Computed values

- TaPdGe2 (P4/nmm, tetragonal): DFT-PBEsol D(E) averaged from about 0.2 eV below to about 0.2 eV above EF 0.529 states/eV per atom, isotropic shear modulus μ (Hill approximation) 79.75 GPa, E_VRH 206.8 GPa, C11 251.1 GPa, C12 147.9 GPa, C13 121.3 GPa
- Fe3CoNi2Ge2 (Fmmm, orthorhombic): PET-OMat-S (machine-learned potential) (remark: without LO-TO splitting) maximum zone-center phonon frequency (no LO-TO splitting) 292 cm^-1
- GaAl4N5 (Immm), +3% uniaxial strain along [010]: PET-OMat-S (machine-learned potential) E_strain 6.365 meV/atom, σ (uniaxial, tension positive) 7.491 GPa
- Rb2LaBiTe4 (P2/m, monoclinic): r²SCAN+D4 (remark: without LO-TO splitting) maximum zone-center phonon frequency (no LO-TO splitting) 141 cm^-1
- Ga4SnSb2Se (I-42m): mTASK me* 0.04 m₀
- YZrP2 (P4/mmm, tetragonal): DFT-PBEsol V/N 20 A^3/atom
- ReAg8 (I4/mmm, tetragonal): MACE-MPA-0 (machine-learned potential) (remark: without LO-TO splitting) maximum zone-center phonon frequency (no LO-TO splitting) 142 cm^-1
- Ru3ZnGa2 (P4/mmm): DFT-r2SCAN (remark: without LO-TO splitting) maximum zone-center phonon frequency (no LO-TO splitting) 233 cm^-1
- Li2O (Fm-3m), +6.75% shear strain between [001] and [110]: r²SCAN+D3(BJ) (remark: without LO-TO splitting) maximum zone-center phonon frequency (no LO-TO splitting) 576 cm^-1 [experiment: unstrained Li2O (antifluorite, Fm-3m): highest zone-centre phonon = 520 cm⁻¹ (powder, Raman spectroscopy)]
- Ba2LuPO6 (Fm-3m): HSE06+BSE BSE refractive index at 589 nm 2.067
- VCr3B2 (Fmm2), +0.8% uniaxial strain along [001]: DFT-r2SCAN V/N 10 A^3/atom
- TiAs (P-6m2), -1% biaxial strain in the (0001) plane: DFT (LDA) D(E) averaged from about 0.2 eV below to about 0.2 eV above EF 1.024 states/eV per atom, average vF 2.343 10⁵ m/s, spin polarization around the Fermi energy -13.58 %, largest local spin magnetic moment μ_spin 0.615 μ_B, E_strain 1.924 meV/atom, average in-plane normal stress (+ tensile, − compressive) -1.613 GPa
- IrAgCu2Al4 (P3m1): DFT-HSE06 E_form -0.4 eV per atom
- Lu2In2S (R-3m, rhombohedral): DFT-HSE06 E_form -0.9 eV per atom
- Al2SiSe (I-42d, tetragonal): DFT (LDA) reciprocal of the direction-averaged inverse hole effective mass 0.553 m₀
- HfSnPt2Se8 (P2/m, monoclinic): MACE-MPA-0+D3(BJ) (machine-learned potential) V/N 23 A^3/atom
- ScGa4AlSb6 (P3m1, trigonal): OFR2 reciprocal of the direction-averaged inverse hole effective mass 0.170 m₀
- Sr2SnS3Se (Ama2, orthorhombic): r²SCAN+rVV10 calculated band gap 2.6 eV
- In2Al2P3As (R3m), +1.5% biaxial strain in the (0001) plane: DD-r²SCANH calculated band gap 1.8 eV
- Nb3MoC2N2 (Pmm2, orthorhombic): DFT-r2SCAN density 8.107 g cm⁻³, mean nearest-neighbour distance 2.154 angstrom, lattice parameter along the a axis 3.147 angstrom, cell parameter along the b axis 4.386 angstrom, cell parameter along the c axis 6.331 angstrom, ⟨d⟩ from the Mo site to its 6 NNs 2.242 angstrom
- Li6Br2I3Cl (P1, triclinic): DFT-HSE06 calculated band gap 5.3 eV
- K2Tl3InBr6 (C2, monoclinic), (001) in-plane biaxial strain of +1.5%: DFT-r2SCAN V/N 37 A^3/atom
- MgCdInBi (Pmmm): DFT-PBEsol lowest ω_opt(Γ) (< 0 if imaginary) 12.31 cm^-1
- Cd5Zn (P-6m2, hexagonal), in the unit cell of Mg5Zn: DFT (LDA) D(E) averaged from about 0.2 eV below to about 0.2 eV above EF 0.344 states/eV per atom
- tetragonal strontium hafnium oxide, +1.5% biaxial strain in (110), no Poisson relaxation: DFT-r2SCAN (remark: without LO-TO splitting) maximum zone-center phonon frequency (no LO-TO splitting) 799 cm^-1
- Ba4MgTe5 (R-3m): DFT (LDA) me* 0.30 m₀
- Lu3BiO4Br4 (I4mm, tetragonal): rVV10 me* 0.47 m₀
- TaRhFe (P63/mmc): PET-OMat-S (machine-learned potential) isotropic shear modulus μ (Hill approximation) 98.61 GPa, E_VRH 258.6 GPa, C11 395.4 GPa, C12 193.1 GPa, C13 105.5 GPa, C33 454.2 GPa
- Y2AlInO6 (Cm, monoclinic), -3% biaxial strain in (100), no Poisson relaxation: N12-SX calculated band gap 4.9 eV
- AuTeH (P-1): SCAN+rVV10 D(E) averaged from about 0.2 eV below to about 0.2 eV above EF 0.095 states/eV per atom
- Sn3S3Se2Te (P3m1, trigonal): DFT (LDA) V/N 24 A^3/atom
- Ba2MnTeO6 (Fm-3m, cubic), (001) in-plane biaxial strain of -0.75%: MACE-MPA-0 (machine-learned potential) (remark: not the ground state; without LO-TO splitting) maximum zone-center phonon frequency (no LO-TO splitting) 678 cm^-1